* SrRu₂S₄O₂ (C2, monoclinic), (001) plane strained biaxially by +1%: PBEsol volume 18 Å³ per atom
* CdCo₂P₂ (I4/mmm, tetragonal): vdW-DF3-opt2 volume 13 Å³ per atom
* Ni5Al3 (Cmmm): optB88-vdW volume 12 Å³ per atom
* Sr₄SeSBr₄ (C2/m, monoclinic): r2SCAN+rVV10 volume 33 Å³ per atom
* GaAs (I4mm): HISS volume 20 Å³ per atom; vs experimental value: GaAs (F-43m): volume = 22.59 Å³/atom (diffraction)
* La₃In₂ (I4/mmm, tetragonal): r2SCAN volume 32 Å³ per atom
* BeCd₂O₃ (Imm2, orthorhombic): MS1 volume 13 Å³ per atom
* Sc₂SnP (Cmcm, orthorhombic): HSE06 volume 21 Å³ per atom
* MgZnO2 (P3m1), +3% uniaxial strain along [0001]: MACE-MPA-0 (machine-learned potential) volume 12 Å³ per atom
* Li₂MgCdAs₂ (P4̄m2, tetragonal): r2SCAN volume 20 Å³ per atom
* Cs₂Rb₂K₃NaS₄ (Fmm2, orthorhombic): r2SCAN volume 34 Å³ per atom
* V₂Ga₃ (C2/m, monoclinic): r2SCAN volume 14 Å³ per atom
* CsAgHfF₆ (P312, trigonal): HSE06 volume 23 Å³ per atom
* GaIn₂Sb₃ (P3m1, trigonal): LDA volume 32 Å³ per atom
* RbZnAs (P6̄m2, hexagonal): r2SCAN volume 28 Å³ per atom
* BaSrHf3S8 (Cm): HSE06 volume 26 Å³ per atom